DFT results

Formula & Symmetry & Case & Theory & Remark & Result & experiment \\
\hline
Cu7In & Fm-3m, no. 225 & Li_Cu defect (next to 10 Cu and 2 In), site fraction 1/28 & r2SCAN meta-GGA & - & lattice constant a 7.412 Å; mean distance from the doped site to its 12 nearest neighbours 2.638 Å; change in volume per atom 0.271 % & - \\
Sc3TaNb2C6 & C2/m & - & HISS & - & density of states within about 0.4 eV of the Fermi level 0.092 states/eV per atom & - \\
Co2Ga3 & P-3m1 & - & r²SCAN+SOC & - & density of states within about 0.4 eV of the Fermi level 0.745 states/eV per atom & - \\
Tl3Cu3Ta2S8 & P1 & Se substituting for S (site 1 of 4), 1 in 16 & HSEsol & - & theoretical widest gap near the Fermi level 2.781 eV; theoretical gap between filled and empty levels 2.781 eV & - \\
Zr2InN (11-20) & R-3m, no. 166 & 8.1-Å-thick slab & DFT (PBEsol) & - & density of states within about 0.2 eV of the Fermi level 0.548 states/eV per atom & - \\
AuSn (100) & Pnma, no. 62 & 17.3-Å-thick slab & r²SCAN+rVV10 & doubtful & surface energy 0.96 J/m2 & - \\
SrHf3As4 & P63/mmc, no. 194 & Zr_Hf defect (site 2 of 2), site fraction 1/18 & DFT (PBEsol) & - & substitution energy -0.30 eV & - \\
stannite Cu2CdGeTe4 & - & Mn_Cu defect, site fraction 1/8 & r²SCAN+rVV10 & doubtful: it includes the strain energy of another functional's geometry & substitution energy -0.20 eV & - \\
Si8P7N & Cm & - & HSE06 hybrid DFT & - & energy of formation -0.09 eV/atom & - \\
CdPbAsSb & Cm, no. 8 & - & DFT-LDA & - & density of states within about 0.4 eV of the Fermi level 0.173 states/eV per atom & - \\
Ga3AlN3As & Pm, no. 6 & - & PET-OMAD-S (machine-learned potential) & - & elastic Debye temperature 488.4 K & - \\
La9In3O2 & P-3m1, no. 164 & Ge_In defect (site 2 of 2), site fraction 1/6 & r2SCAN meta-GGA & - & density of states within about 0.4 eV of the Fermi level 0.897 states/eV per atom & - \\
Ca3RhZn3 & P-1, no. 2 & Al_Zn defect (3-fold site), site fraction 1/12 & r2SCAN meta-GGA & - & density of states within about 0.4 eV of the Fermi level 0.577 states/eV per atom & - \\
Hf2ZrN2 (11-20) & R3m, no. 160 & 8.0-Å-thick slab & HSE06 hybrid DFT & - & density of states within about 0.2 eV of the Fermi level 0.423 states/eV per atom & - \\
InAlBSb3 & Cm, no. 8 & - & BEEF-vdW & doubtful: it includes the strain energy of another functional's geometry & energy of formation 0.23 eV/atom & - \\
BaSr8Ca4 & I4/m & - & r2SCAN meta-GGA & - & lattice constant a 15.18 Å; lattice constant c 5.975 Å; density 2.409 g/cm³; mean distance to the nearest neighbour 4.112 Å; shortest distance between two atoms 4.081 Å & - \\
EuC2 (100) & I4/mmm, no. 139 & 3.8-Å-thick slab & r²SCAN+SOC & - & work function 3.59 eV & - \\
CrRh2 (0001) & P63/mmc, no. 194 & 19.1-Å-thick slab & SCAN+rVV10 & - & work function 4.58 eV & - \\
LaRuNiAs2 (100) & P4/nmm, no. 129 & 6.4-Å-thick slab & r2SCAN meta-GGA & - & mean distance to the nearest neighbour 2.517 Å; distance between the film's outermost nuclei 4.721 Å; shortest distance between two atoms 2.270 Å & - \\
TlAsS2 & P-1 & - & rev-vdW-DF2 & - & volume 26.0 Å³/atom & TlAsS2 (P21/c): volume = 25.86 Å³/atom (diffraction) \\
HfNbTi3C5 & I4mm & Zr substituting for Hf, 1 in 5 & PET-MAD-S 1.6 (machine-learned potential) & - & substitution energy 0.35 eV & - \\
BaPdGeSi2 & I4mm, no. 107 & - & HSE06 hybrid DFT & - & density of states within about 0.4 eV of the Fermi level 0.292 states/eV per atom & - \\
Ba2SrAu & P4/mmm & - & r2SCAN meta-GGA & - & lattice constant a 4.087 Å; lattice constant c 10.89 Å & - \\
Ti6Ga2N & P4/mmm, no. 123 & - & r2SCAN meta-GGA & - & volume 14.8 Å³/atom & - \\
Sr3Zn3Al & P-1 & neutral Zn vacancy (next to 2 Zn), 28-atom cell & rev-vdW-DF2 & - & density of states within about 0.4 eV of the Fermi level 0.723 states/eV per atom & - \\
Ta2WMo2Si3 & C2/c, no. 15 & W_Ta^0 defect, supercell of 32 atoms & r2SCAN meta-GGA & - & density of states within about 0.4 eV of the Fermi level 0.468 states/eV per atom & - \\
Mo2SSe2Te & Pmn21, no. 31 & V_Te^0 defect, 24-site supercell, all Δμ = 0 relative to the elemental phases & rVV10 & - & defect formation energy 1.94 eV & - \\
Zr2BN (001) & Cmcm, no. 63 & 8.0-Å-thick slab & r²SCAN+SOC & doubtful: it includes the strain energy of another functional's geometry & surface energy 2.64 J/m2 & - \\
YTi2Ga2 (100) & I4/mmm, no. 139 & 6.0-Å-thick slab & HISS & doubtful: it includes the strain energy of another functional's geometry & surface energy 1.65 J/m2 & - \\
IrPt & - & (001) film, approximately 8 Å thick, with Co on the outermost Ir sites & HSE06 hybrid DFT & - & density of states within about 0.2 eV of the Fermi level 0.487 states/eV per atom; spin polarisation near the Fermi level -5.87 %; largest spin moment on one atom 2.621 μB & - \\
MgSnO2 & Pmm2, no. 25 & sheet, number of layers: 2 & SCAN+rVV10 & doubtful & ionization energy 3.99 eV & - \\
SnGe4S2Te3 & Cm & O substituting for S (3-fold site), 1 in 6 & HSE06 hybrid DFT & doubtful: the cells may differ in a second way, such as a distortion that only some of them made, so their differences needn't come from the stated change & lattice constant a 7.581 Å; lattice constant b 4.251 Å; lattice constant c 16.48 Å; change in volume per atom 1.945 % & - \\